Computed values

1. LiZnAs (space group P4/nmm): r2SCAN V/N 17.4 Å3/atom
2. alpha-Bi2O2(SeO3) (space group Aem2, no. 39): HSE06 V/N 16.5 Å3/atom; vs observed: volume 15.91 Å³/atom (293 K, diffraction)
3. TaO2F (space group P4/mmm): r2SCAN V/N 15.1 Å3/atom
4. HfZrSi2 (space group Amm2): r2SCAN+rVV10 V/N 17.1 Å3/atom
5. SrRh2Sb2 (space group I4/mmm): PBEsol V/N 22.3 Å3/atom
6. Ag44O15 (space group P-42m): r2SCAN V/N 17.3 Å3/atom
7. Cd3(SeO3)2(SeO4) (space group P21, no. 4): r2SCAN V/N 14.4 Å3/atom; vs observed: volume 14.24 Å³/atom (293 K, diffraction)
8. Bi2CdHfO6 (space group Pc): HSE06 V/N 14.6 Å3/atom
9. Be(N3)Cl (space group C2/m, no. 12): r2SCAN+rVV10 V/N 15.6 Å3/atom
10. CsNaLi3Cl5 (space group Pm): r2SCAN V/N 24.5 Å3/atom
11. bismuth gold oxide BiAuO3 (space group P-1, no. 2): r2SCAN+D4 V/N 15.1 Å3/atom
12. lithium neptunium oxide LiNpO4 (space group R-3m, no. 166): r2SCAN V/N 11.2 Å3/atom